Computed values

With HSE12s, we obtain for BeHgZnSe3 in Imm2, #44 a calculated min. direct gap of 1.754 eV.
With DFT-PBEsol, we obtain for W5Ru in Cmmm, #65 (remark: without LO-TO splitting) a highest optical phonon frequency at Γ of 214 cm⁻¹.
Calculations on TaNbAsP in Pmm2, #25 with DFT-r2SCAN yield a formation energy from the elements of -0.89 eV atom⁻¹.
With WC, we obtain for BaCa8As5P in P1 (remark: doubtful: it includes the strain energy of another functional's geometry) a formation energy from the elements of -1.14 eV atom⁻¹.
With LDA+U, we obtain for SrFeOsO6 in P312, #149 (remark: doubtful) a calculated bandgap energy of 0.00 eV.
Calculations on BaRuFeSe6 in P312 with DFT-r2SCAN (remark: doubtful: it relaxed to a cell whose proportions differ from the given one's by over 8%; without LO-TO splitting) yield a highest optical phonon frequency at Γ of 275 cm⁻¹.
Calculations on LuAs2P in Pm, #6 with PET-OMat-S (machine-learned potential) yield a lowest zone-centre optic mode frequency (negative when imaginary) of 71.72 cm⁻¹.
Calculations on PtPdCo4 in F-43m, #216 with DFT-PBEsol yield a net magnetic moment μ of 1.31 Bohr magnetons per atom.
Calculations on BaMg2S3 in Immm, #71 with DFT-r2SCAN yield an average electron effective mass of 0.45 m_0.
Calculations on Ba2ZrPdO6 in Fm-3m, #225 with DFT-r2SCAN yield a lowest zone-centre optic mode frequency (negative when imaginary) of 120.5 cm⁻¹, a lattice thermal conductivity at 300 K, averaged over x, y and z of 9.027 W/m·K and an isotropic average of the lattice thermal conductivity tensor at 300 K in the absence of isotopic disorder of 9.139 W/m·K.
Measurements on PtAl2 (Fm-3m) find a = 5.912 Å (anti-CaF2 type, powder XRD with LaB6 standard) and a density of 7.963 g/cm³ (X-ray). With DFT-r2SCAN, we obtain for fluorite-type PtAl2 an a-axis length of 5.899 Å, a density of 8.059 g cm⁻³, a mean nearest-neighbor separation of 2.554 Å and a mean separation ⟨d⟩ between aluminum and its 4 closest neighbors of 2.554 Å.
Calculations on CdZnSSe in P3m1, #156 with r²SCAN+D3(BJ) yield a volume of 23.7 Å^3/atom.
With DFT-r2SCAN, we obtain for InAsO4 in Cmmm (remark: without LO-TO splitting) a highest optical phonon frequency at Γ of 806 cm⁻¹.
With DFT-PBEsol, we obtain for PdMn7 in Fm-3m, #225 (biaxial ε∥ = -1%, (001) plane) (remark: doubtful) a DOS within ~0.2 eV of EF of 1.139 states/eV per atom, a spin polarisation of the electronic states near the Fermi level of 0.48 %, a largest local spin magnetic moment μ_spin of 1.900 μB, an E_strained − E_unstrained of -34.73 meV atom⁻¹ and a mean in-plane normal stress in the tension-positive convention of -6.325 GPa.
With PET-OMAD-S (machine-learned potential), we obtain for TiSiC2 in P3m1, #156 (at p = 12 GPa) a lattice thermal conductivity at 300 K, averaged over x, y and z of 40.74 W/m·K, an in-plane (⊥ c) lattice thermal conductivity at 300 K of 51.40 W/m·K, a phonon thermal conductivity along the c-axis at 300 K of 19.43 W/m·K and an isotropic average of the lattice thermal conductivity tensor at 300 K in the absence of isotopic disorder of 42.27 W/m·K.
With r²SCAN+rVV10, we obtain for Ni4AuSn3 in P4/mmm (on the lattice of Ni4AuGa3) a DOS within ~0.2 eV of EF of 0.349 states/eV per atom.